compound; symmetry; case; theory; result; measured
KTiTe2; R-3m; (10-14) surface; r2SCAN+rVV10; surface energy 0.28 J/m2; -
Sr3Ti2VN6; P2_1/m, No. 11; -; DFT-PBEsol; "shear modulus 48 GPa; Young's modulus 128 GPa"; -
Sr3CoNbN4; P-1, No. 2; -; DFT-r2SCAN; "density 4.40 g/cm³; energy above competing phases 137 meV/atom; cohesive energy 4.89 eV/atom"; -
FeCr3N8; P-6m2, No. 187; -; DFT-r2SCAN; formation energy -0.15 eV/atom; -
CaCl2; Fm-3m; -; DFT-r2SCAN; "density 2.45 g/cm³; energy above competing phases 44 meV/atom; cohesive energy 4.25 eV/atom"; CaCl2 (Pnnm): density 2147 kg/m³, cohesive energy 4.23 eV per atom
cubic Sr2Si; Fm-3m; -; DFT-r2SCAN; "shear modulus 20 GPa; Young's modulus 49 GPa"; -
FeIn2O4(OH); P3m1, No. 156; -; r2SCAN+rVV10; magnetic moment 0.00 μB/atom; -
ScIr2; P6_3/mmc, No. 194; -; DFT-r2SCAN; volume 16.6 Å³/atom; ScIr2 (Fd-3m): volume 16.53 Å³/atom (diffraction)
Al2VO4; Cmcm, No. 63; -; r2SCAN+U; theoretical least direct gap 1.56 eV; -
ZnIn2As2Te; Pmn2_1, No. 31; -; DFT-r2SCAN; formation energy -0.44 eV/atom; -
SrZr(BO3)2; R-3; -; DFT-r2SCAN; formation energy -3.17 eV/atom; -
Cs2HgS2; I4/mmm; -; AFQMC on cohesion (with the RPA's size correction); "cohesive energy by AFQMC 2.63 eV per atom; share of the cohesive energy that comes from correlation 42 %"; -
Au5Ge3F; P2_1/m, No. 11; -; DFT-r2SCAN; volume 19.0 Å³/atom; -
BaFe2Al9; P6/mmm, No. 191; -; DFT-r2SCAN; magnetic moment 0.00 μB/atom; -
Bi2CoSnO6; P2_1/c, No. 14; -; r2SCAN+U+rVV10; "largest atomic moment 2.58 μB; magnetisation 0.00 T; lead of parallel spins over the best other order -10 meV per magnetic atom"; -
NbFeCo; Imma, No. 74; -; DFT-r2SCAN; "largest atomic moment 2.68 μB; magnetisation 1.26 T; size of the spin polarisation at Fermi level 8 %; lead of parallel spins over the best other order 15.2 meV per magnetic atom"; -